r2SCAN meta-GGA predicts that the nickel iridium aluminum silicide Ni6IrAl6Si2 [R-3m] has an E_f of -0.6 eV atom⁻¹.

r2SCAN meta-GGA gives the cerium cobalt boride Ce3Co11B4 [P6/mmm] an E_f of -0.3 eV atom⁻¹.

r2SCAN+U predicts that the calcium iron oxide Ca2Fe2O5 [Cmc21] has an E_f of -2.4 eV atom⁻¹. Measurements on Ca2Fe2O5 (Pnma) find a formation enthalpy of -511.3 kcal/mol (298 K).

r2SCAN+D4 gives La3As2Cl2 [R-3m] an E_f of -2.2 eV atom⁻¹.

r2SCAN meta-GGA gives Ru5Rh7 intermetallic [R-3m] an E_f of 0.0 eV atom⁻¹.

r2SCAN+rVV10 predicts that RbTaMoSeS3 [Pmm2] has an E_f of -1.2 eV atom⁻¹.

r2SCAN+U predicts that the barium nickel iridium oxide Ba2NiIrO6 [I4/mmm] has an E_f of -2.0 eV atom⁻¹.

r2SCAN+rVV10 predicts that Ag [C2/m] (no spin) has an E_f of 0.1 eV atom⁻¹.

r2SCAN meta-GGA gives Cu2GeTe3 [Imm2] an E_f of -0.1 eV atom⁻¹. In experiments on Cu2GeTe3 (phase not stated), the formation enthalpy is -92 kJ/mol, or -0.159 eV/atom (298 K, EMF).

r2SCAN meta-GGA gives the vanadium oxide V5O9 [C2/c] an E_f of -2.6 eV atom⁻¹. In experiments on V5O9 (P-1), the formation enthalpy is -3393 kJ/mol (powder, 298.15 K, combustion calorimetry).

r2SCAN meta-GGA predicts that the magnesium iron titanium nitride Mg2FeTi3N6 [P21/m] has an E_f of -1.4 eV atom⁻¹.

rev-vdW-DF2 gives the titanium niobium molybdenum oxide TiNb2MoO10 [P21] an E_f of -2.6 eV atom⁻¹.

HSE06+D3 gives MgAl2Se2S2 [R-3m] an E_f of -1.2 eV atom⁻¹.

r2SCAN meta-GGA predicts that cubic SrF2 has an E_f of -4.3 eV atom⁻¹. As measured, it has a formation enthalpy of -1215 kJ/mol, or -4.198 eV/atom (298 K).

r2SCAN+rVV10 predicts that NaFe2(AsO4)(SO4)2 [P-1] has an E_f of -1.6 eV atom⁻¹.

r2SCAN meta-GGA predicts that HgB4Se4 [P-3m1] has an E_f of -0.2 eV atom⁻¹.

PBE0 gives Y7AlGeSi7O28 [P1] an E_f of -3.2 eV atom⁻¹.

r2SCAN meta-GGA gives Al13TiO7N9 [Pm] an E_f of -2.2 eV atom⁻¹.

r2SCAN+rVV10 gives Cd3TeSeS [P3m1] an E_f of -0.6 eV atom⁻¹.

HSE06 hybrid DFT gives NaBaTiTaO6 [F-43m] an E_f of -3.0 eV atom⁻¹.

r2SCAN meta-GGA predicts that ordered GeTe0.75Se0.25 [P3m1] has an E_f of -0.1 eV atom⁻¹.

GGA-PBEsol predicts that the titanium platinum nitride Ti13Pt19N6 [Pm-3m] has an E_f of -1.0 eV atom⁻¹.

r2SCAN+rVV10 predicts that the iridium antimonide IrSb2 [P21/c] has an E_f of -0.4 eV atom⁻¹.

r2SCAN meta-GGA gives the calcium tin arsenide CaSnAs2 [Fdd2] (no spin) an E_f of -0.7 eV atom⁻¹.

HSE06 hybrid DFT gives TlAg3CdTiO6 [P-6c2] an E_f of -1.1 eV atom⁻¹.

r2SCAN meta-GGA gives Dy5Lu3Ir2Ga2 [F-43m] an E_f of -0.7 eV atom⁻¹.

r2SCAN+rVV10 predicts that Cs5Y6CuSe6S6 [P321] has an E_f of -2.0 eV atom⁻¹.

HSEsol gives the lithium indium tin bromide Li6InSn8Br24 [C2] an E_f of -1.0 eV atom⁻¹.

r2SCAN+U+rVV10 predicts that the nickel technetium oxide NiTc2O8 [C2/m] has an E_f of -1.5 eV atom⁻¹.

r2SCAN+rVV10 gives NaSnSi3P4 [C2/m] an E_f of -0.3 eV atom⁻¹.

r2SCAN meta-GGA predicts that TlCu18In9Ga8O36 [P-3m1] has an E_f of -1.3 eV atom⁻¹.

r2SCAN meta-GGA gives the lanthanum indium oxide La2InO2 [I4/mmm] an E_f of -2.7 eV atom⁻¹.